First-principles data

Formula  Space group  System  Theory  Remark  net magnetization [μ_B/atom]  expt.
rhombohedral Li2Cr3SeO8  R-3m, rhombohedral  -  revTPSS  -  0.6  -
Ca2CoAs2O8  C2/m  -  r2SCAN meta-GGA  -  0.0  -
orthorhombic MgFeO2  Pmmm, orthorhombic  (001) plane strained biaxially by -0.5%  r2SCAN meta-GGA  -  0.0  -
orthorhombic Fe5Ni  Cmmm, orthorhombic  (001) plane strained biaxially by +1.5%  DFT (PBE)  -  2.3  -
tetragonal GdCo2Si2  I4/mmm, tetragonal  uniaxial strain ε = +1.2% along [001]  DFT (PBE)  -  1.4  -
trigonal CoNiCu  P3m1, trigonal  uniaxial strain ε = -3% along [1-100]  DFT (PBE)  -  0.7  -
cubic BeCo  Pm-3m, cubic  -  DFT (PBEsol)  -  0.2  -
trigonal Ba2MnSnO6  P-3m1, trigonal  uniaxial strain ε = -0.5% along [0001]  DFT (PBE)  -  0.3  -
hexagonal RbFeCl3  P63/mmc, hexagonal  (0001) in-plane biaxial strain of +2%, no out-of-plane cell relaxation  DFT-LDA  -  0.8  -
cubic CaMnO3  Pm-3m, cubic  at 7.5 GPa  r2SCAN meta-GGA  -  0.0  -
orthorhombic LiFe2Ga3O8  Pmna, orthorhombic  -  PBE+U  -  0.0  Li0.5FeGa1.5O4 (alloy): saturation moment per atom = 0.2 μB (78 K, quenched from 900 °C)
cubic CuCr4VS8  F-43m, cubic  (001) plane strained biaxially by -1.5%  DFT (PBE)  not the ground state  0.7  -
Na4CrAuO5  Cmcm  -  r2SCAN meta-GGA  -  0.3  -
Fe  I4/mmm  -1.2% uniaxial strain along [001]  DFT (PBE)  -  0.0  Fe (bct, I4/mmm): saturation moment per atom = 2.2 μB (40 K, 0.8 nm film on MgO(001), Au capped, polarised neutron reflection)
cubic MnFeCoSn  F-43m, cubic  constrained to the MnFeCoGa lattice  r2SCAN meta-GGA  -  1.0  unstrained MnFeCoSn (alloy, F-43m): saturation moment per atom = 1.01 μB (SQUID magnetometry)
RuCo7  Amm2  +2% uniaxial strain along [010], other dimensions held  DFT (PBE)  -  1.4  -
orthorhombic NiGaAlO4  Imma, orthorhombic  -  r2SCAN meta-GGA  -  0.0  -
rhombohedral Fe4Co3  R3, rhombohedral  at 2.5 GPa  DFT (PBE)  -  2.1  -
orthorhombic HfTiV2O8  Imm2, orthorhombic  -  PW91  -  0.2  -
rhombohedral Li2FeNi3O8  R-3m, rhombohedral  -  optB88-vdW  -  0.0  -
Fe2Pt3PdNi2  Pmm2  on the lattice of Fe2Co3PdNi2  DFT (PBE)  -  1.1  -
Ba2RuNbO6  P4/mmm  -  r2SCAN meta-GGA  -  0.1  -
ilmenite-type MnGeO3  R-3  -2.4% uniaxial strain along [0001]  DFT-LDA  -  0.0  -
orthorhombic Ba4AlFeNb2O12  Amm2, orthorhombic  uniaxial strain ε = +1.5% along [010]  PBEsol+U  -  0.2  -
trigonal Hf3V2Se10  P-3m1, trigonal  (0001) plane strained biaxially by +1.5%  PBE+D3(BJ)  doubtful  0.1  -
TiPTe3  R-3  -  HSE06 hybrid DFT  -  0.2  -
perovskite EuTiO3  Pm-3m, cubic  uniaxial strain ε = -1% along [110]  DFT (PBE)  -  1.4  unstrained EuTiO3 (perovskite, slightly tetragonal at low temperature, I4/mcm): saturation moment per atom = 1.346 μB (powder, SQUID magnetometry)
Ba2FeWO6  Fm-3m  +2% biaxial strain in the (001) plane  r2SCAN+rVV10  -  0.4  -
tetragonal WFe2Al  I4/mmm, tetragonal  -  optB86b-vdW  -  0.0  -
tetragonal Mn4AuZn3  P4/mmm, tetragonal  uniaxial strain ε = -0.5% along [100]  DFT (PBE)  -  1.7  -
orthorhombic TiTaO4  Cmmm, orthorhombic  (100) plane strained biaxially by -1%  DFT (PBEsol)  -  0.0  -
rutile NiF2  P42/mnm  +1.6% uniaxial strain along [110], other dimensions held  PBEsol+U  -  0.0  -